{"formula": "TiSn4Se10", "case": "neutral missing selenium atom (site 1 of 5) in a sheet, 30-atom cell", "xc": "PBEsol", "calculated largest eigenvalue gap in the neighborhood of the Fermi level [eV]": 0.264, "calculated occupied-unoccupied gap [eV]": 0.264}
{"formula": "Zn3GeTe2F6", "sg": "#5", "case": "bismuth substitutional on tellurium, 12.5% Bi", "xc": "LDA", "remark": "doubtful: the moment doesn't fit the electron count, so bands are partly filled on this k-mesh", "calculated largest eigenvalue gap in the neighborhood of the Fermi level [eV]": 0.913, "calculated occupied-unoccupied gap [eV]": 0.000}
{"formula": "NaO", "sg": "P63/mmc", "xc": "HSE06", "calculated largest eigenvalue gap in the neighborhood of the Fermi level [eV]": 3.891, "calculated occupied-unoccupied gap [eV]": 3.891}
{"formula": "RaCuB2O5", "sg": "C2", "case": "Fe substituting for Cu, 1 in 6", "xc": "HSE06", "remark": "doubtful", "calculated largest eigenvalue gap in the neighborhood of the Fermi level [eV]": 1.915}
{"formula": "ordered Ge0.5Si0.5O2", "sg": "#82", "case": "tin substitutional on germanium, 1 in 5", "xc": "HSE06", "calculated largest eigenvalue gap in the neighborhood of the Fermi level [eV]": 6.166, "calculated occupied-unoccupied gap [eV]": 6.166}
{"formula": "Ba2ZnO3", "sg": "#15", "case": "sodium substitutional on barium (site 2 of 2), 1 in 8", "xc": "HSE06", "remark": "doubtful: the run may have ended in a false, metastable or unconverged electronic or spin state", "calculated largest eigenvalue gap in the neighborhood of the Fermi level [eV]": 3.603, "calculated occupied-unoccupied gap [eV]": 0.000}
{"formula": "Cd5Zn3Se6Te2", "sg": "R3m", "case": "In substituting for Zn (site 1 of 3), 1 in 9", "xc": "HISS", "remark": "doubtful", "calculated largest eigenvalue gap in the neighborhood of the Fermi level [eV]": 0.392, "total spin moment ms of the cell [Bohr magnetons]": 0.500, "highest spin magnetic moment among all atomic sites [Bohr magnetons]": 0.135}
{"formula": "ScO2", "sg": "#12", "xc": "r2SCAN+D3(BJ)-ATM", "calculated largest eigenvalue gap in the neighborhood of the Fermi level [eV]": 3.962, "calculated occupied-unoccupied gap [eV]": 3.962}
{"formula": "2H-WS2", "case": "aluminum substitutional on tungsten, 25% Al", "lab value": "undoped WS2 (P63/mmc): band gap = 1.4 eV (bulk, indirect)", "xc": "rev-vdW-DF2", "remark": "doubtful", "calculated largest eigenvalue gap in the neighborhood of the Fermi level [eV]": 0.497}
{"formula": "ZrSn3S4Se4", "sg": "#12", "case": "bromine substitutional on sulfur (next to 2 Sn and 1 Zr), 1 in 8", "xc": "HSE06", "calculated largest eigenvalue gap in the neighborhood of the Fermi level [eV]": 0.717, "calculated occupied-unoccupied gap [eV]": 0.000}
{"formula": "La2PoH4", "sg": "#166", "case": "neutral missing hydrogen atom (6-fold site), 49-atom cell", "xc": "HSE06", "calculated largest eigenvalue gap in the neighborhood of the Fermi level [eV]": 1.027, "calculated occupied-unoccupied gap [eV]": 0.797, "total spin moment ms of the cell [Bohr magnetons]": 1, "highest spin magnetic moment among all atomic sites [Bohr magnetons]": 0.051}
{"formula": "chalcopyrite CuAlS2", "sg": "#122", "case": "vanadium substitutional on copper, 1 in 10", "lab value": "undoped CuAlS2 (chalcopyrite, I-42d): band gap = 3.5 eV", "xc": "DD-RSH-CAM", "calculated largest eigenvalue gap in the neighborhood of the Fermi level [eV]": 1.683, "calculated occupied-unoccupied gap [eV]": 1.683, "total spin moment ms of the cell [Bohr magnetons]": 4, "highest spin magnetic moment among all atomic sites [Bohr magnetons]": 2.953}
{"formula": "ordered Mg0.375Zn0.625O", "sg": "#6", "xc": "PBEsol", "calculated largest eigenvalue gap in the neighborhood of the Fermi level [eV]": 1.228, "calculated occupied-unoccupied gap [eV]": 1.228}
{"formula": "Zn3S2Se", "sg": "#186", "case": "neutral missing selenium atom, 48-atom cell", "xc": "DD-r2SCANH", "calculated largest eigenvalue gap in the neighborhood of the Fermi level [eV]": 2.470, "calculated occupied-unoccupied gap [eV]": 2.470}
{"formula": "HfPt2S3Se3", "sg": "P3m1", "case": "neutral S-on-Pt antisite (next to 6 S), 36-atom cell", "xc": "HSE12", "calculated largest eigenvalue gap in the neighborhood of the Fermi level [eV]": 0.761, "calculated occupied-unoccupied gap [eV]": 0.761}
{"formula": "Cs2PtP2", "sg": "#63", "case": "neutral interstitial helium atom, 30-atom cell", "xc": "HSE06", "calculated largest eigenvalue gap in the neighborhood of the Fermi level [eV]": 1.625, "calculated occupied-unoccupied gap [eV]": 1.625}
{"formula": "Sr2PrSbO6", "sg": "#14", "xc": "HISS", "remark": "doubtful", "calculated largest eigenvalue gap in the neighborhood of the Fermi level [eV]": 4.713}
{"formula": "orthorhombic BiF3", "case": "neutral missing fluorine atom (3-fold site), 32-atom cell", "xc": "r2SCAN", "calculated largest eigenvalue gap in the neighborhood of the Fermi level [eV]": 2.900, "calculated occupied-unoccupied gap [eV]": 0.864}
{"formula": "Mg4Zn4S7Se", "sg": "Pm", "case": "neutral S vacancy (site 6 of 7), 32-atom cell", "xc": "r2SCAN+D3(BJ)", "calculated largest eigenvalue gap in the neighborhood of the Fermi level [eV]": 2.060, "calculated occupied-unoccupied gap [eV]": 2.060}
{"formula": "Cd4HgZnSe6", "sg": "#156", "case": "indium substitutional on cadmium (site 3 of 4), 1 in 16", "xc": "HSE06", "calculated largest eigenvalue gap in the neighborhood of the Fermi level [eV]": 0.884, "calculated occupied-unoccupied gap [eV]": 0.000}
{"formula": "ordered Hg0.125Zn0.875S0.875Te0.125", "sg": "#6", "case": "chlorine substitutional on sulfur (site 4 of 7), 7.14% Cl", "xc": "r2SCAN+SOC", "calculated largest eigenvalue gap in the neighborhood of the Fermi level [eV]": 0.683, "calculated occupied-unoccupied gap [eV]": 0.000}
{"formula": "Cd5HgS2Se4", "sg": "#143", "xc": "HSE06", "calculated largest eigenvalue gap in the neighborhood of the Fermi level [eV]": 1.356, "calculated occupied-unoccupied gap [eV]": 1.356}
{"formula": "ordered Mg0.375Zn0.625S0.625Se0.375", "sg": "#6", "case": "copper substitutional on zinc (site 4 of 5), 1 in 10", "xc": "r2SCAN", "remark": "doubtful: the moment doesn't fit the electron count, so bands are partly filled on this k-mesh", "calculated largest eigenvalue gap in the neighborhood of the Fermi level [eV]": 1.896, "calculated occupied-unoccupied gap [eV]": 0.000}
{"formula": "ordered AlP0.4Sb0.6", "sg": "#119", "case": "neutral missing aluminum atom (site 2 of 3), 50-atom cell", "xc": "PBEsol", "calculated largest eigenvalue gap in the neighborhood of the Fermi level [eV]": 0.290, "calculated occupied-unoccupied gap [eV]": 0.000}
{"formula": "HgGa2Se3Te", "sg": "#1", "case": "neutral missing gallium atom (site 2 of 2), 35-atom cell", "xc": "CAM-B3LYP", "calculated largest eigenvalue gap in the neighborhood of the Fermi level [eV]": 3.572, "calculated occupied-unoccupied gap [eV]": 3.572, "total spin moment ms of the cell [Bohr magnetons]": 1, "highest spin magnetic moment among all atomic sites [Bohr magnetons]": 0.337}
{"formula": "Sr2HfPtO6", "sg": "C2/m", "xc": "DD-RSH-CAM", "calculated largest eigenvalue gap in the neighborhood of the Fermi level [eV]": 4.759, "calculated occupied-unoccupied gap [eV]": 4.759}
{"formula": "ordered AlP0.25As0.375Sb0.375", "sg": "#8", "xc": "MS-PBEl", "calculated largest eigenvalue gap in the neighborhood of the Fermi level [eV]": 1.118, "calculated occupied-unoccupied gap [eV]": 1.118}
{"formula": "alpha-SnSe", "lab value": "band gap = 0.9 eV (orthorhombic GeS type)", "xc": "HSE06", "calculated largest eigenvalue gap in the neighborhood of the Fermi level [eV]": 1.035, "calculated occupied-unoccupied gap [eV]": 1.035}
{"formula": "Ag2CrGaF8", "sg": "#65", "xc": "SCAN0", "calculated largest eigenvalue gap in the neighborhood of the Fermi level [eV]": 5.036, "calculated occupied-unoccupied gap [eV]": 5.036, "highest spin magnetic moment among all atomic sites [Bohr magnetons]": 2.877}
{"formula": "PtN2", "sg": "#205", "case": "fluorine substitutional on nitrogen, 1 in 16", "xc": "HSE06", "remark": "doubtful: the moment doesn't fit the electron count, so bands are partly filled on this k-mesh", "calculated largest eigenvalue gap in the neighborhood of the Fermi level [eV]": 0.545, "calculated occupied-unoccupied gap [eV]": 0.000, "total spin moment ms of the cell [Bohr magnetons]": 1.5, "highest spin magnetic moment among all atomic sites [Bohr magnetons]": 0.635}
{"formula": "wurtzite AlN", "lab value": "band gap = 6.2 eV (wurtzite, 300 K, direct)", "xc": "PBEsol", "calculated largest eigenvalue gap in the neighborhood of the Fermi level [eV]": 4.094, "calculated occupied-unoccupied gap [eV]": 4.094}
{"formula": "Au3TaSe4", "sg": "#215", "xc": "PBEsol", "calculated largest eigenvalue gap in the neighborhood of the Fermi level [eV]": 0.394, "calculated occupied-unoccupied gap [eV]": 0.394}